Benchmark for BaPt5 (P6/mmm)

Lattice constant c: calculated: PBE 4.351 Å; PBEsol 4.297 Å; r2SCAN 4.313 Å | expt.: 4.342 Å (CaCu5 type, quenched high-temperature phase); 4.337 Å (CaCu5 type, X-ray powder diffraction)
Lattice constant a: calculated: PBE 5.602 Å; r2SCAN 5.583 Å; PBEsol 5.532 Å | expt.: 5.505 Å (CaCu5 type, quenched high-temperature phase); 5.51 Å (quoted from Pearson's handbooks)
Density: calculated: r²SCAN+rVV10 16.12 g/cm³; PBEsol 16.23 g/cm³; PBE 15.61 g/cm³; r2SCAN 15.9 g/cm³; HSE06 16.03 g/cm³ | expt.: 16.21 g/cm³ (CaCu5 type, X-ray density, X-ray powder diffraction)